Simulation summary

Within r2SCAN+rVV10, Ga$_2$Ir (Fm$\bar{3}$m) is found to have an average volume per atom of 16.8 Å^3/atom. As measured, Ga2Ir (Cmcm) has a volume of 15.32 Å³/atom (diffraction).
MoAu$_2$O$_4$ (C222) was studied in r2SCAN+rVV10, where its average volume per atom equals 15.5 Å^3/atom.
RhKSe$_2$ (R$\bar{3}$m) was studied in r2SCAN+rVV10, where its average volume per atom equals 22.5 Å^3/atom.
Within r²SCAN, SnPt$_2$O$_6$ (Pnnm) is found to have an average volume per atom of 11.2 Å^3/atom.
Within HSE06, IrScTe (F$\bar{4}$3m) is found to have an average volume per atom of 20.6 Å^3/atom.
BaGa2O4 (Cm) was studied in r2SCANh, where its average volume per atom equals 15.4 Å^3/atom.
Within r2SCAN+rVV10, In$_2$SeS$_2$ (P$\bar{3}$m1) is found to have an average volume per atom of 23.6 Å^3/atom.
Within r²SCAN, Sc2AsSe (P4/mmm) is found to have an average volume per atom of 20.4 Å^3/atom.
Within r2SCAN+rVV10, SiTe$_2$ (I$\bar{4}$2d) is found to have an average volume per atom of 33.2 Å^3/atom.
Within r2SCAN+rVV10, Pt$_3$Zr (R$\bar{3}$m) is found to have an average volume per atom of 16.1 Å^3/atom. In experiments on Pt3Zr (Pm-3m), the volume is 15.88 Å³/atom (diffraction).
TaCdSrN$_3$ (Cc) was studied in HSE06, where its average volume per atom equals 17.0 Å^3/atom.
NbTeCl3OF4 (Cm) was studied in r2SCAN+rVV10, where its average volume per atom equals 18.3 Å^3/atom.
PtRb$_6$Ge$_2$O$_2$S$_6$ (P2$_1$/c) was studied in rev-vdW-DF2, where its average volume per atom equals 26.7 Å^3/atom.
Sc$_2$Tb$_2$BaLi$_2$Te$_6$ (R$\bar{3}$m) was studied in r²SCAN, where its average volume per atom equals 28.3 Å^3/atom.
Within r2SCAN+rVV10, WAs$_2$Te$_2$ (R3m) is found to have an average volume per atom of 25.7 Å^3/atom.
Within r²SCAN, C$_{10}$H$_2$F$_3$ (Amm2) is found to have an average volume per atom of 9.5 Å^3/atom.
Within HSE06, NbTaBaSe$_4$ (Pbcm) is found to have an average volume per atom of 24.9 Å^3/atom.
Sc6In2O (Fm-3m) was studied in r²SCAN, where its average volume per atom equals 20.1 Å^3/atom.
Within r²SCAN, Sn$_4$Mn$_4$Ca$_3$Na (P4mm) is found to have an average volume per atom of 25.0 Å^3/atom.
alpha-Ti$_4$Bi$_2$O$_{11}$ was studied in r2SCAN+rVV10, where its average volume per atom equals 12.1 Å^3/atom. As measured, Ti4Bi2O11 (C2/c) has a volume of 12.19 Å³/atom (diffraction).
Ti$_5$B$_{12}$O$_{26}$ (C2) was studied in r2SCAN+U, where its average volume per atom equals 8.2 Å^3/atom.
Within r2SCAN+rVV10, Cs3InSb2 (C2/m) is found to have an average volume per atom of 43.9 Å^3/atom.
Within r2SCAN+D3, Sr2TiTaO6 (I4/m) is found to have an average volume per atom of 12.4 Å^3/atom.
V$_2$PdCa$_2$O$_8$ (P2$_1$/c) was studied in r2SCAN+rVV10, where its average volume per atom equals 14.0 Å^3/atom.
BaNaAsTe$_3$ (P$\bar{3}$) was studied in r2SCAN+D3, where its average volume per atom equals 35.4 Å^3/atom.
SnGeO$_3$ (R$\bar{3}$) was studied in r2SCAN+rVV10, where its average volume per atom equals 14.6 Å^3/atom.
BeMgC (R3m) was studied in vdW-DF3-opt2, where its average volume per atom equals 10.5 Å^3/atom.
Within r2SCAN+rVV10, CuCsSiTe$_3$ (C222$_1$) is found to have an average volume per atom of 33.6 Å^3/atom.
MgNa$_3$As (P$\bar{3}$m1) was studied in r²SCAN, where its average volume per atom equals 25.9 Å^3/atom.
Within vdW-DF3-opt2, ordered GaSiAsTe$_{0.5}$Se$_{0.5}$ (P3m1) is found to have an average volume per atom of 25.1 Å^3/atom.
SnGa$_4$Sb$_2$Se (I$\bar{4}$2m) was studied in r2SCAN+rVV10, where its average volume per atom equals 27.5 Å^3/atom.
Within r²SCAN, Heusler InCu$_2$Dy is found to have an average volume per atom of 17.7 Å^3/atom. Experimentally, it has a volume of 17.91 Å³/atom (diffraction).